DFT results

Compound	Symmetry	Case	Method	Remark	Result	expt.
rock-salt BaTe	Fm-3m	-	GW (G0W0 from PBE)	-	calculated band-gap energy 2.5 eV	-
hexagonal ZrHfC2	P-6m2	-	DFT-PBEsol	-	formation energy -0.8 eV atom⁻¹	-
L11 PtCu	-	biaxial ε_∥ = +3%, (0001) plane	DFT-PBEsol	-	strain perpendicular to the (0001) plane -2.450 %	-
tetragonal ZrO2	P42/nmc	uniaxial strain ∥ [110]: +2%	DFT-PBEsol	doubtful	hole effective mass (harmonic mean over directions) 1.384 m0	-
trigonal WAlN2	P3m1	-	DFT (r2SCAN)	-	volume 11 Å^3/atom	-
L12 Pt3Zn	Pm-3m	-	PET-OMAD-S (machine-learned potential)	-	G_VRH 69.88 GPa; Hill-averaged Young's modulus 189.0 GPa; second-order elastic constant C11 275.9 GPa; second-order elastic constant C12 182.7 GPa; second-order elastic constant C44 91.71 GPa; frequency of the highest optical mode at Γ in the computed cell 215.9 cm⁻¹	-
zinc-blende BP	F-43m	-	PET-OMAD-S (machine-learned potential)	-	G_VRH 133.7 GPa; Hill-averaged Young's modulus 313.4 GPa; second-order elastic constant C11 300.2 GPa; second-order elastic constant C12 89.26 GPa; second-order elastic constant C44 156.6 GPa; ν_VRH 0.173	shear modulus 136 GPa, Young's modulus 324 GPa, C11 315 GPa (zincblende), C12 100 GPa (zincblende, 298 K, Brillouin scattering), C44 160 GPa (293 K), Poisson's ratio 0.19
monoclinic TiMo3	P2/m	-	DFT-PBEsol	-	theoretical density 9.134 g cm⁻³; mean distance to the closest neighbouring atom 2.665 Å; a-axis lattice constant 2.749 Å; unit-cell parameter b 4.391 Å; c-axis lattice parameter 5.144 Å; lattice parameter β (conventional cell) 100.6 degrees	-
trigonal CaMg2As2	P-3m1	biaxial ε_∥ = +0.75%, (0001) plane	PET-MAD-S 1.6 (machine-learned potential)	-	volume 24 Å^3/atom	unstrained CaMg2As2 (P-3m1): volume 23.26 Å³/atom (diffraction)
tetragonal ZnCdTe2	P-4m2	-	DFT-PBEsol	doubtful	ε(0) 12	-
tetragonal CsBr2F	P4/mmm	biaxial ε_∥ = +2%, (001) plane	DFT (r2SCAN)	-	volume 35 Å^3/atom	-
hexagonal YSi2	-	-	r2SCAN+SOC	-	DOS near E_F (about ±0.2 eV) 0.567 states/eV per atom; ⟨v_F⟩ 7.172 10⁵ m/s; Drude ħω_p (rms average over x, y and z) 7.088 eV; in-plane Drude plasma frequency 7.758 eV; ħω_p,c 5.509 eV; directionally averaged resistivity–mean free path product 7.759 10⁻¹⁶ Ω m²	-
Ta2MoN3	P-6m2	on the lattice of W2MoN3	DFT-PBEsol	-	room-temperature resistivity 43 μΩ·cm	-
rocksalt RbH	-	-	DFT-PBE	-	second-order elastic constant C44 7.94 GPa; ν_VRH 0.200; v_L (polycrystal) 2.964 km/s; polycrystalline transverse sound velocity 1.815 km/s; Debye temperature derived from elastic moduli 197.2 K	-
antiperovskite K3AuO	-	biaxial ε_∥ = -1%, (001) plane	PBEsol+D3	doubtful	average electron effective mass 0.29 m0	-
tetragonal Al3P2Sb	I-4m2	-	DFT-PBEsol	without LO-TO splitting	highest Γ-point phonon frequency 410 cm⁻¹	-